DFT results

As measured, unstrained ZnS (10-layer polytype, P63mc) has a volume of 19.76 Å³/atom (diffraction). With PET-OMAD-S (machine-learned potential), we obtain for 6H-ZnS (under uniaxial strain of -4.5% in the [0001] direction) a volume of 18.8 Å³ per atom.
Calculations on ScNbB2 (Pmc21) with r2SCAN yield a volume of 12.3 Å³ per atom.